First-principles data

GaInO<sub>4</sub>Zn [#160], substitutional iridium impurity at the gallium site (Ir<sub>Ga</sub>), site fraction 1/4; DFT-r2SCAN (remark: doubtful: differences from other cells or methods may come from unequal k-meshes, smearings or other settings); max. atomic spin moment m<sub>s</sub>: 1.115 Bohr magnetons
Cl<sub>6</sub>CsMgTl [#149]; PET-MAD-S 1.6+D3(BJ) (machine-learned potential); bulk elastic modulus: 19 GPa
NbW4Mo [C2/m], (100) surface, 15.5 Å film; DFT-HSE06; calculated energy band gap: 0.00 eV
HfS<sub>2</sub>SnTe<sub>2</sub> [#164]; vdW-DF2 (remark: doubtful); electronic density of states near the Fermi level (within about 0.4 eV): 0.281 states/eV per atom
HfNi<sub>2</sub>Te<sub>3</sub> [#12]; PET-OMat-S (machine-learned potential); lowest zone-center optical phonon frequency (negative if imaginary): 45.02 cm⁻¹
CdCl<sub>4</sub>CuH<sub>8</sub>O<sub>4</sub> [#2], substitutional nitrogen impurity at the oxygen site (N<sub>O</sub>) (2-fold site), site fraction 1/8; DFT-r2SCAN; net spin magnetization integrated over the cell: 1 Bohr magnetons; max. atomic spin moment m<sub>s</sub>: 0.661 Bohr magnetons
Cr6AlGe [Pm-3]; WC; electronic density of states near the Fermi level (within about 0.4 eV): 0.699 states/eV per atom
SrV2O6 [C2/m]; SevenNet-l3i5 (machine-learned potential); volume: 13.6 Å³/atom; vs expt.: SrV2O6 (Pnma): volume 12.49 Å³/atom (diffraction)
Zr3HfO8 [Pmm2], N substituting for O (site 1 of 6), 12.5% N; MS2; calculated largest gap near E<sub>F</sub>: 1.563 eV; calculated HOMO-LUMO energy gap ΔE<sub>HL</sub>: 1.563 eV
Al, (10-11) film, about 11 Å thick; DFT-HSE06; electronic density of states near the Fermi level (within about 0.2 eV): 0.424 states/eV per atom
Bi<sub>2</sub>Pb<sub>2</sub>Po<sub>2</sub>S<sub>3</sub> [#164], neutral lead-on-sulfur antisite defect (Pb<sub>S</sub>) (next to 3 Bi and 3 Pb), 36 atoms per supercell; r2SCAN+rVV10; average outward displacement of the defect's nearest neighbors: 0.131 angstrom; maximum atomic displacement in the host lattice: 0.352 angstrom
Hf4C2AsTe [P-6m2], (11-20) surface, 3.4 Å film; DFT-PBEsol; electronic density of states near the Fermi level (within about 0.2 eV): 0.587 states/eV per atom
MoSTe [#62], substitutional antimony impurity at the sulfur site (Sb<sub>S</sub>), site fraction 1/8; HSE06+D3(BJ); calculated largest gap near E<sub>F</sub>: 0.968 eV; calculated HOMO-LUMO energy gap ΔE<sub>HL</sub>: 0.000 eV
Au<sub>2</sub>Ge<sub>2</sub>MgSr [#12], substitutional copper impurity at the gold site (Cu<sub>Au</sub>), site fraction 1/8; vdW-DF2 (remark: doubtful: it includes the strain energy of another functional's geometry); substitution energy: 0.33 eV
Al<sub>3</sub>Ga<sub>2</sub>P<sub>5</sub> [#8], substitutional silicon impurity at the phosphorus site (Si<sub>P</sub>) (site 5 of 5), site fraction 1/15; DFT-r2SCAN; lattice parameter a: 6.705 angstrom; unit-cell edge length b: 3.872 angstrom; length of lattice vector c: 16.00 angstrom; mean dopant–neighbour distance over the 4 closest atoms: 2.406 angstrom; relative change in volume per atom: 0.823 %
La<sub>2</sub>Pt<sub>2</sub>Y [#127], neutral yttrium monovacancy (V<sub>Y</sub>), 30 atoms per supercell; DFT-r2SCAN; electronic density of states near the Fermi level (within about 0.4 eV): 0.859 states/eV per atom
Y2NiZn [Fm-3m], Cu substituting for Ni, 12.5% Cu; DFT-r2SCAN; electronic density of states near the Fermi level (within about 0.4 eV): 0.647 states/eV per atom
GeSi<sub>7</sub> [#13], substitutional phosphorus impurity at the germanium site (P<sub>Ge</sub>), site fraction 1/4; MS-PBEl (remark: doubtful: it includes the strain energy of another functional's geometry); substitution energy: 0.34 eV
Nb<sub>10</sub>Pd<sub>2</sub>Ta<sub>3</sub>Ti [#47]; DFT-r2SCAN; electronic density of states near the Fermi level (within about 0.4 eV): 1.102 states/eV per atom; excess enthalpy over a mechanical mixture of I4/mmm Ta<sub>2</sub>Nb<sub>5</sub>Pd and I4/mmm Ti<sub>2</sub>Nb<sub>5</sub>Pd: 0.517 meV per atom
delafossite CuGaO2 [R-3m], Na substituting for Ga, 14.3% Na; DFT-HSE06; calculated largest gap near E<sub>F</sub>: 1.467 eV; calculated HOMO-LUMO energy gap ΔE<sub>HL</sub>: 0.000 eV; net spin magnetization integrated over the cell: 2 Bohr magnetons; max. atomic spin moment m<sub>s</sub>: 0.298 Bohr magnetons; vs expt.: undoped CuGaO2 (R-3m): band gap 2.55 eV (powder, optical absorption)
S<sub>7</sub>SeTa<sub>3</sub>W [#8], substitutional chlorine impurity at the sulfur site (Cl<sub>S</sub>) (site 2 of 7), site fraction 1/21; DFT (LDA); electronic density of states near the Fermi level (within about 0.4 eV): 0.482 states/eV per atom
half-Heusler AsCoTi; DFT-r2SCAN; v<sub>L</sub> (polycrystal): 6.669 km/s; transverse wave speed c<sub>T</sub> in a polycrystalline solid: 3.776 km/s; Debye temperature from elastic wave velocities: 514.0 K
Co [#191], (0001) surface plane, 4.0 Å thin film; PBEsol+DMFT; largest screened d-shell local moment in the paramagnetic phase: 1.567 Bohr magnetons; maximum equal-time d-shell moment: 1.828 Bohr magnetons; quasi-particle mass in units of the bare band mass: 2.619
GeSSe<sub>2</sub>Sn [#4]; r2SCAN+rVV10; E<sub>form</sub>: -0.41 eV/atom